Calculated properties

SiC (P63/mmc) was studied in MS2, where its density of states within about 0.2 eV of the Fermi level equals 0.090 states/eV per atom.

Within LDA (VWN), IrCo5 (C2/m) (uniaxial [100] strain of +1.5%) is found to have a density of states within about 0.2 eV of the Fermi level of 1.463 states/eV per atom, a spin polarisation near the Fermi level of -27.28 % and a largest spin moment on one atom of 1.732 μB.

Within optB88-vdW, NbReS2Se2 (P-6m2) (+1.5% biaxial strain parallel to (0001)) is found to have a density of states within about 0.2 eV of the Fermi level of 0.749 states/eV per atom, an energy relative to the unstrained cell of 6.203 meV/atom and a mean in-plane stress, positive in tension of 3.182 GPa.

NiMo (P4/mmm) (in the unit cell of NiCu) was studied in PBEsol, where its density of states within about 0.2 eV of the Fermi level equals 0.881 states/eV per atom, its mean Fermi velocity equals 4.716 10⁵ m/s, its largest spin moment on one atom equals 0.000 μB, its Drude plasma energy (mean over directions) equals 8.278 eV, its Drude plasma energy (in the basal plane) equals 8.883 eV and its Drude plasma energy (along c) equals 6.909 eV.

Within LDA, Zr2NCl (P-6m2) (+2.4% biaxial strain parallel to (0001)) is found to have a density of states within about 0.2 eV of the Fermi level of 0.445 states/eV per atom and a mean Fermi velocity of 3.548 10⁵ m/s.

Ti2PdZn (P4/mmm) was studied in PBEsol, where its density of states within about 0.2 eV of the Fermi level equals 1.043 states/eV per atom and its mean Fermi velocity equals 2.727 10⁵ m/s.

LiHg (Pm-3m) (on the lattice of LiMg) was studied in PBEsol, where its density of states within about 0.2 eV of the Fermi level equals 0.334 states/eV per atom, its mean Fermi velocity equals 11.11 10⁵ m/s, its shear modulus (Hill average) equals 12.20 GPa, its Young's modulus (Hill average) equals 30.08 GPa, its elastic constant C11 equals 26.58 GPa and its elastic constant C12 equals 14.89 GPa.

CSi3 (P3m1) (uniaxial [0001] strain of -1.2%) was studied in PBEsol, where its density of states within about 0.2 eV of the Fermi level equals 0.243 states/eV per atom, its mean Fermi velocity equals 5.441 10⁵ m/s and its uniaxial stress, positive in tension equals -2.564 GPa.

Within PBE, Hf4NbN5 (I4/mmm) (-2.4% biaxial strain parallel to (100)) (remark: doubtful) is found to have a density of states within about 0.2 eV of the Fermi level of 0.335 states/eV per atom.

Within LDA, RuMoCN (P6_3mc) is found to have a density of states within about 0.2 eV of the Fermi level of 0.757 states/eV per atom.

NiS (nickel sulphide) (P4/nmm) was studied in r²SCAN+rVV10, where its density of states within about 0.2 eV of the Fermi level equals 0.988 states/eV per atom and its mean Fermi velocity equals 3.573 10⁵ m/s.

Within r²SCAN, TiWO5 (Amm2) (-3.6% biaxial strain parallel to (001)) is found to have a density of states within about 0.2 eV of the Fermi level of 0.078 states/eV per atom.

MnFe4Pd2Ni3 (P4mm) was studied in PBE, where its density of states within about 0.2 eV of the Fermi level equals 0.778 states/eV per atom, its spin polarisation near the Fermi level equals -54.52 % and its largest spin moment on one atom equals 3.514 μB.

TaCu2Al (P4mm) was studied in LDA, where its density of states within about 0.2 eV of the Fermi level equals 0.372 states/eV per atom and its mean Fermi velocity equals 5.695 10⁵ m/s.

Within PBE, WAlN2 (P3m1) is found to have a density of states within about 0.2 eV of the Fermi level of 0.684 states/eV per atom, a mean Fermi velocity of 2.368 10⁵ m/s, a shear modulus (Hill average) of 103.7 GPa, a Young's modulus (Hill average) of 272.0 GPa, an elastic constant C11 of 374.4 GPa and an elastic constant C12 of 150.0 GPa.

rocksalt tungsten monocarbide (-1% biaxial strain parallel to (110)) was studied in LDA, where its density of states within about 0.2 eV of the Fermi level equals 0.516 states/eV per atom.

In2BSb3 (P-3m1) (+1% biaxial strain in the (11-20) plane) was studied in r²SCAN, where its density of states within about 0.2 eV of the Fermi level equals 0.419 states/eV per atom and its mean in-plane stress, positive in tension equals 0.731 GPa.

CuPt-ordered Ga2AsSb (R3m) was studied in PBE (remark: doubtful), where its density of states within about 0.2 eV of the Fermi level equals 0.029 states/eV per atom.

CoCuAl2 (P4/mmm) ([100] axis strained by +1.5%, remaining dimensions unchanged) was studied in AM05, where its density of states within about 0.2 eV of the Fermi level equals 0.488 states/eV per atom, its mean Fermi velocity equals 4.691 10⁵ m/s, its spin polarisation near the Fermi level equals -0.09 % and its largest spin moment on one atom equals 0.307 μB.

Ti4Cr2AlSn (R-3m) (in the unit cell of Ti4Mo2AlSn) was studied in PBE (remark: doubtful), where its density of states within about 0.2 eV of the Fermi level equals 0.566 states/eV per atom.

Within revPBE, L12 AuCu3 (Pm-3m) is found to have a density of states within about 0.2 eV of the Fermi level of 0.273 states/eV per atom, a shear modulus (Hill average) of 46.81 GPa, a Young's modulus (Hill average) of 126.9 GPa, an elastic constant C11 of 175.4 GPa, an elastic constant C12 of 132.3 GPa and an elastic constant C44 of 78.16 GPa. Experimentally, it has a C11 of 190.7 GPa (single crystal), a C12 of 138.3 GPa (single crystal) and a C44 of 66.3 GPa (fcc, single crystal, ordered). Experimentally, AuCu3 (fcc, Fm-3m) has a Young's modulus of 114.74 GPa (polycrystal).

Within LAK, LaRu3Si2 (P6/mmm) is found to have a density of states within about 0.2 eV of the Fermi level of 0.772 states/eV per atom.

Within r²SCAN+rVV10, WReS3Te (P3m1) is found to have a density of states within about 0.2 eV of the Fermi level of 0.342 states/eV per atom.

Within WC, RuIr2Co (C2/m) (-1.6% biaxial strain parallel to (001)) is found to have a density of states within about 0.2 eV of the Fermi level of 1.171 states/eV per atom, a mean Fermi velocity of 4.179 10⁵ m/s, a spin polarisation near the Fermi level of -2.71 % and a largest spin moment on one atom of 1.012 μB.

Ag4PdNiSn2 (Pm) was studied in PBE, where its density of states within about 0.2 eV of the Fermi level equals 0.431 states/eV per atom.

Within PBEsol, ThCr2Si2-type LaCo2Si2 (I4/mmm) is found to have a density of states within about 0.2 eV of the Fermi level of 0.766 states/eV per atom, a Drude plasma energy (mean over directions) of 4.006 eV, a Drude plasma energy (in the basal plane) of 3.280 eV, a Drude plasma energy (along c) of 5.161 eV, a resistivity times mean free path, ρλ (mean over directions) of 13.30 10⁻¹⁶ Ω m² and a resistivity times mean free path, ρλ (in the basal plane) of 17.47 10⁻¹⁶ Ω m².

A sheet of V2S3Se was studied in PBE, where its density of states within about 0.2 eV of the Fermi level equals 0.708 states/eV per atom, its spin polarisation near the Fermi level equals -3.53 % and its largest spin moment on one atom equals 0.256 μB.

Zr2TiC3 (P-3m1) was studied in optB88-vdW, where its density of states within about 0.2 eV of the Fermi level equals 0.151 states/eV per atom.

SrNbO3 (Pm-3m) (on the lattice of SrFeO3) was studied in LDA (VWN) (remark: doubtful), where its density of states within about 0.2 eV of the Fermi level equals 0.187 states/eV per atom.

Bh-ordered CoPt (in the unit cell of CoAg) was studied in optB86b-vdW, where its density of states within about 0.2 eV of the Fermi level equals 1.120 states/eV per atom, its mean Fermi velocity equals 3.610 10⁵ m/s, its spin polarisation near the Fermi level equals -66.07 % and its largest spin moment on one atom equals 1.942 μB. Experimentally, unstrained CoPt (P4/mmm) has an ordered moment of 1.7 μB (powder, for Co, neutron diffraction).

alpha-tin(II) oxide (P4/nmm) ([001] axis strained by +2.4%, remaining dimensions unchanged) was studied in LDA, where its density of states within about 0.2 eV of the Fermi level equals 0.051 states/eV per atom, its energy relative to the unstrained cell equals 0.958 meV/atom and its uniaxial stress, positive in tension equals 1.018 GPa.

Within PBE, RuNiGe2 (P2_1/m) (-1.2% biaxial strain parallel to (001)) is found to have a density of states within about 0.2 eV of the Fermi level of 0.400 states/eV per atom.